Calculated properties

PI3 (phosphorus triiodide) in P-1, no. 2 | HSE06+D3(BJ) | theoretical band gap 2.62 eV
La6BiO12 in R-3, no. 148 | r²SCAN | volume 16.6 Å³ per atom
HgBe5S3Se3 in P3m1, no. 156 | BEEF-vdW | theoretical smallest direct gap 1.189 eV
Cs2H6GeO6 in R-3, no. 148 | HSE06 | theoretical band gap 5.87 eV
hexagonal zinc telluride in P6_3mc, no. 186, +2.4% biaxial strain in the (10-10) plane | Stillinger-Weber (force field) | volume 29.1 Å³ per atom [experimental value: unstrained ZnTe (P63mc): volume 27.59 Å³/atom (diffraction)]
CaMgSn in Pnma, no. 62 | HSE06 | theoretical band gap 0.00 eV
PbHg4Se2Te3 in I-4m2, no. 119 | N12 | energy of formation -0.13 eV per atom
ZrAu in P4/nmm, no. 129 | MS-B86bl | density of states within about 0.2 eV of the Fermi level 0.534 states/eV per atom | mean Fermi velocity 4.949 10⁵ m/s